Calculations on In2Ga2S3Se (No. 156) (1.5 GPa) with rVV10 yield a V/N of 25 Å³ per atom. With BEEF-vdW, we obtain for Al3PO7 (No. 160) a V/N of 10 Å³ per atom. With SevenNet-0 (machine-learned potential), we obtain for Hf2OSe (No. 194) (remark: doubtful: it relaxed to a cell whose proportions differ from the given one's by over 8%) a V/N of 15 Å³ per atom. With MS2, we obtain for Mo2Ge (P-3m1) a V/N of 15 Å³ per atom. Calculations on indium nitride (No. 160) with r²SCAN yield a V/N of 16 Å³ per atom. In the lab, InN (P63mc) shows a volume of 15.39 Å³/atom (diffraction). Calculations on C3Ge2Si (No. 156) with r²SCAN yield a V/N of 11 Å³ per atom. With PET-MAD-S 1.6 (machine-learned potential), we obtain for lead diselenide (No. 140) a V/N of 27 Å³ per atom. With PET-OMat-S (machine-learned potential), we obtain for AlB2N3 (No. 156) (5 GPa) a V/N of 7 Å³ per atom. Calculations on intermetallic BaGa3In (No. 107) with HISS yield a V/N of 24 Å³ per atom. With MACE-MPA-0 (machine-learned potential), we obtain for Na2InSbI6 (R3) a V/N of 43 Å³ per atom. With HSE06, we obtain for CuAgB2S4 (I-4) a V/N of 15 Å³ per atom. With optB88-vdW, we obtain for Ta2WZrSe8 (tantalum tungsten zirconium selenide) (No. 156) a V/N of 23 Å³ per atom. With optB88-vdW, we obtain for zircon-type lutetium phosphate a V/N of 12 Å³ per atom. Measurements on LuPO4 (I41/amd) find a volume of 11.45 Å³/atom (diffraction). Calculations on BaCuBSe3 (No. 12) (4 GPa) with HSE06 yield a V/N of 23 Å³ per atom. Calculations on Na3HF2 (No. 71) (ε_[001] = +0.8%, uniaxial) with SevenNet-0 (machine-learned potential) yield a V/N of 13 Å³ per atom. With r²SCAN, we obtain for TiSiC2 (R3m) (-1% uniaxial strain along [0001]) a V/N of 12 Å³ per atom.